## TaW₂Mo in F4̄3m
EAM (force field) results
atomic volume: 16 Å3/atom

## MnTiVSe4 in P1, Mg substituting for Ti, 1 in 4
PET-OMat-S (machine-learned potential) results
substitution energy: 0.7 eV

## HfGe in Fm3̄m, (001) surface plane, 5.4 Å thick film
OFR2 results
remark: doubtful: it includes the strain energy of another functional's geometry
γ_surf: 1.1 J/m2

## Ca₂IrRhAl in Imm2
r2SCAN results
ρ_calc: 6.551 g/cm3
mean distance to the closest neighbouring atom: 2.693 Å
mean bond length at the Al site for 4-fold coordination: 2.492 Å

## Ti₅In₄ in I4/mmm, (110) surface plane, 21.4 Å thick film
r2SCAN results
work function φ: 4.5 eV

## Na₄Al₂Sc₂Te₃Se₅ in Cm
vdW-DF2 results
direction-averaged hole mass mh (harmonic mean): 0.336 mₑ

## Ti₂Mn₃Si in P6₃/mmc, (101̄0) surface plane, 8.2 Å thick film
r2SCAN results
remark: doubtful
γ_surf: 2.1 J/m2

## W2SeTe3 in P21/m, sheet, 1 layer
rev-vdW-DF2 results
remark: doubtful
VBM depth below vacuum: 5.1 eV

## TiNi3Zn2 in P4/mmm, (110) surface, 7.7 Å film
GAM results
D(E) averaged from about 0.2 eV below to about 0.2 eV above EF: 0.733 states/eV per atom

## dizirconium carbide (Zr₂C) in R3̄m, (112̄0) surface plane, 5.0 Å thick film
MS0 results
D(E) averaged from about 0.2 eV below to about 0.2 eV above EF: 0.901 states/eV per atom

## CaPtSn in P6̄2m, (101̄0) surface plane, 12.7 Å thick film
SG4 results
remark: doubtful: it includes the strain energy of another functional's geometry
γ_surf: 1.1 J/m2

## Zr2TiS3Se3 in Cm, sheet, 2 layers
HSEsol results
E_vac − E_CBM: 5.4 eV

## In2Ga6As2Bi3Sb3 in C2
PET-OMAD-S (machine-learned potential) results
E_form: -0.1 eV atom⁻¹

## SmC₃O₆H₃ in R3m, neutral native O interstitial (Oᵢ), 26-atom simulation cell
PBEsol results
largest displacement of a host atom: 0.828 Å

## Ni₄Si in I4/m, (110) surface plane, 3.8 Å thick film
HSE06 results
D(E) averaged from about 0.2 eV below to about 0.2 eV above EF: 0.532 states/eV per atom

## Pt4ZnAl3 in I4/mmm, (100) surface, 10.0 Å film
sX-LDA results
work function φ: 5.0 eV

## TlKS in Pnma
TASK results
effective mass of electrons: 0.64 mₑ

## Cs₂LiSb in Cmcm
rMGGAC results
remark: doubtful
direction-averaged hole mass mh (harmonic mean): 2.150 mₑ

## MgTi₂Mo, (110) surface slab, slab thickness of about 9 Å, indexed in the ordered cell, Mg atoms nearest the surface replaced with Cd
LDA results
D(E) averaged from about 0.2 eV below to about 0.2 eV above EF: 1.237 states/eV per atom

## Ti₃Mo₂ in R3̄m, (0001) surface plane, 18.3 Å thick film
r2SCAN results
γ_surf: 2.4 J/m2

## CuNiO2 in C2/m, (100) surface, 7.2 Å film
r2SCAN results
remark: doubtful
γ_surf: 0.8 J/m2

## YGaO₃ in C2/c, N dopant on an O site (N(O)) (site 1 of 3), 1 out of 24
r2SCAN results
net spin magnetization integrated over the cell: 1 μ_B
highest spin magnetic moment among all atomic sites: 0.654 μ_B

## Ta₂VC₂Si in I4mm, neutral Si on the Ta site (Si(Ta)) (5-fold site), 30-atom simulation cell
AM05 results
D(E) averaged from about 0.4 eV below to about 0.4 eV above EF: 0.400 states/eV per atom

## YInAl₂N₄ in I4̄, neutral In-site vacancy (V(In)), 40-atom simulation cell
TM results
net spin magnetization integrated over the cell: 3 μ_B
highest spin magnetic moment among all atomic sites: 0.395 μ_B

## stannite CFTS, (100) surface plane, 5.4 Å thick film
LDA results
remark: not the ground state
magnetic moment: 0.4 μB per atom

## Co2CuAl4 in I4/mmm, (101) surface, 11.0 Å film
r2SCAN+rVV10 results
magnetic moment: 0.4 μB per atom

## In3S4 in P-1, neutral B interstitial, 35-atom cell, In-rich
r2SCAN results
E_form: 1.5 eV

## TlOCl in Pmmn
HSEsol results
theoretical lowest direct band-gap energy E_dir: 2.295 eV

## SiCN₂ in Pmn2₁
HSE06 results
mean bond length at the Si site for 4-fold coordination: 1.745 Å

## Cu₃SbSe₄ in I4̄2m, Mo dopant on a Sb site (Mo(Sb)), 1 out of 4
BEEF-vdW results
remark: doubtful: the average over energy may be far from the value at the Fermi level itself, and can even change the other way
D(E) averaged from about 0.4 eV below to about 0.4 eV above EF: 0.419 states/eV per atom

## palladium diselenide (PdSe₂) in P2₁/c, Te dopant on a Se site (Te(Se)), dopant: Te, 12.5%
DD-RSH-CAM results
theoretical widest DOS gap near the Fermi level EF: 0.953 eV
theoretical energy gap between occupied and unoccupied states: 0.953 eV
measured: undoped PdSe2 (layered pentagonal, Pbca): band gap 0.49 eV (300 K, photoconductor spectral response)

## TaNb2W2Mo in Amm2, (010) surface, 6.8 Å film
PBEsol results
D(E) averaged from about 0.2 eV below to about 0.2 eV above EF: 0.991 states/eV per atom